Computed values

Q: What does TASK give for cubic NbAlO₄ (Fd3̄m, #227) (remark: doubtful)?
A: The hole eff. mass (directional harmonic avg.) is 1.830 m_0.

Q: What does hybrid DFT (HSE06) give for trigonal Zn₂MgCaO₂S₂ (P3m1, #156) (2 + 2 superlattice)?
A: The theoretical density is 3.731 g/cc, the mean NN distance is 2.093 Å, the a-axis length is 3.620 Å, the c lattice constant is 22.84 Å, the average distance between Ca and its 3 nearest neighbours is 2.237 Å and the average distance between Mg and its 3 nearest neighbours is 2.168 Å.

Task: estimate the DFT (LDA) result for orthorhombic KTlS (Pnma, #62) (remark: doubtful: it includes the strain energy of another functional's geometry).
Answer: formation enthalpy -0.88 eV per atom

Q: What does PET-OMAD-S (machine-learned potential) give for monoclinic ZnTiHfN (P2/c, #13) (2 + 2 superlattice)?
A: The bulk modulus B is 140 GPa.

Task: estimate the r²SCAN+rVV10 result for triclinic Ge₂Po₂TeS (P1̄, #2) (2 + 2 superlattice).
Answer: electronic DOS in a window of about ±0.4 eV centered on the Fermi energy 0.336 states/eV per atom

Task: estimate the rev-vdW-DF2 result for tetragonal NiMnSe₂ (P4̄m2, #115).
Answer: spectral reflectance at 589 nm 41.65 %, refractive index at a wavelength of 589 nm 2.974, imaginary refractive index (589 nm) 2.144, refractive index at a wavelength of 193 nm 1.565 and imaginary refractive index (193 nm) 1.343

Q: What does hybrid DFT (HSE06) give for Pb3SnSe4 (C2/m)?
A: The formation enthalpy is -0.56 eV per atom.

Task: estimate the PET-OMat-S (machine-learned potential) result for Pd2AlGa (P4/mmm) (1 + 1 superlattice).
Answer: V/N 14.9 A^3/atom

Q: What does DFT-PBEsol give for monoclinic Co₄Ir₂WMo (Cm, #8) (2 + 2 superlattice)?
A: The formation enthalpy is -0.18 eV per atom.

Q: What does hybrid DFT (HSE06) give for orthorhombic Zn₄HgCdSe₂Te₄ (C222, #21) (1 + 1 superlattice)?
A: The hole eff. mass (directional harmonic avg.) is 0.320 m_0.

Experimentally, BaAgSb (P63/mmc) has a volume of 30.99 Å³/atom (diffraction).
Task: estimate the revPBE0 result for BaAgSb (P63/mmc).
Answer: V/N 32.5 A^3/atom

Task: estimate the rev-vdW-DF2 result for a two-dimensional crystal of ordered Sn₀.₅Ge₀.₅Te.
Answer: computed energy band gap 0.43 eV

Q: What does DFT-PBEsol give for monoclinic Li₂Se₂AsPS₂ (Pm, #6) (3 + 3 superlattice)?
A: The theoretical density is 3.715 g/cc, the mean NN distance is 2.342 Å, the a-axis length is 3.781 Å, the b-axis length is 3.663 Å, the c lattice constant is 33.14 Å and the cell angle beta (conventional cell) is 93.18 degrees.

Task: estimate the TASK result for monoclinic Ga₂CuAgSe₂Te₂ (C2, #5).
Answer: computed energy band gap 1.05 eV

Q: What does DFT (r2SCAN) give for triclinic GaZnLiRh (P1̄, #2) (2 + 2 superlattice)?
A: The average distance between Li and its 11 nearest neighbours is 2.693 Å.

Task: estimate the MACE-MPA-0 (machine-learned potential) result for trigonal VSr₂O₃ (P3̄m1, #164) (remark: not the ground state).
Answer: single-crystal elastic constant C44 80.56 GPa, Γ-point frequency of the computational cell's topmost phonon branch 432.5 cm^-1, Poisson's ratio (Voigt–Reuss–Hill average) 0.235, polycrystalline longitudinal sound velocity 6.267 km s⁻¹, transverse elastic wave velocity in the polycrystal 3.688 km s⁻¹ and Debye temperature ΘD from the average sound velocity 496.3 K

In the lab, Mg2PN3 (Cmc21) shows a volume of 10.87 Å³/atom (diffraction).
Task: estimate the DFT (r2SCAN) result for orthorhombic Mg₂PN₃ (Cmc2₁, #36).
Answer: V/N 10.7 A^3/atom

Task: estimate the DFT (r2SCAN) result for tetragonal RhCo₂Ti (P4/mmm, #123).
Answer: V/N 12.1 A^3/atom

Task: estimate the DFT-PBEsol result for hexagonal ordered Ba₀.₅Sr₀.₅O (P6̄m2, #187) (1 + 1 superlattice).
Answer: GH 37.99 GPa, E_VRH 98.80 GPa, Poisson's ratio (Voigt–Reuss–Hill average) 0.300, polycrystalline longitudinal sound velocity 4.761 km s⁻¹, transverse elastic wave velocity in the polycrystal 2.543 km s⁻¹ and Debye temperature ΘD from the average sound velocity 321.8 K

Q: What does DFT (r2SCAN) give for tetragonal Zn₂Au₃Nb (P4/mmm, #123)?
A: The computed energy band gap is 0.00 eV.

Task: estimate the HSEsol result for FrKAgAuTe2 (P3m1) (1 + 1 superlattice) (remark: doubtful: the gap is so narrow that the bands may be inverted).
Answer: hole eff. mass (directional harmonic avg.) 0.048 m_0

Task: estimate the vdW-DF-cx result for tetragonal CuCoF₄ (P4̄2₁m, #113) (2 + 2 superlattice) (remark: doubtful: the run may have ended in a false, metastable or unconverged electronic or spin state).
Answer: magnetic moment per atom 0.53 μB per atom

Task: estimate the SCAN result for monoclinic BaSbO₃ (C2/m, #12) (remark: doubtful: it includes the strain energy of another functional's geometry).
Answer: formation enthalpy -2.27 eV per atom

Task: estimate the DFT (LDA) result for W2CoNi (I4/mmm).
Answer: formation enthalpy 0.00 eV per atom

Q: What does DFT (r2SCAN) give for orthorhombic CoFeRu₄Sc₆ (Pmma, #51) (2 + 2 superlattice) (remark: doubtful)?
A: The V/N is 16.3 A^3/atom.

Task: estimate the rSCAN result for L1₁-ordered CuPt.
Answer: electronic DOS in a window of about ±0.4 eV centered on the Fermi energy 0.471 states/eV per atom

Q: What does DFT (r2SCAN) give for hexagonal AlTiB₄ (P6/mmm, #191) (2 + 2 superlattice)?
A: The formation enthalpy is -0.55 eV per atom.

Task: estimate the PET-OMat-S (machine-learned potential) result for orthorhombic Ru₂CdP (Cmcm, #63).
Answer: V/N 15.6 A^3/atom

Q: What does HSE12 give for tetragonal Cr₄BC (P4/mbm, #127) (2 + 2 superlattice)?
A: The electronic DOS in a window of about ±0.4 eV centered on the Fermi energy is 0.436 states/eV per atom.

Task: estimate the HSE06+D3 result for trigonal ordered Si₀.₅Ge₀.₅S₂ (P3̄m1, #164) (2 + 2 superlattice).
Answer: V/N 19.1 A^3/atom

Q: What does PET-OMat-S (machine-learned potential) give for tetragonal PdPtSi (P4/nmm, #129)?
A: The formation enthalpy is -0.64 eV per atom.

Task: estimate the PBEsol+DMFT result for trigonal VNbTe₄ (P3̄m1, #164) (1 + 1 superlattice).
Answer: max. long-lived d moment (PM state) 1.111 μB, highest instantaneous on-site magnetic moment of the d electrons 2.182 μB and quasiparticle mass enhancement 1.685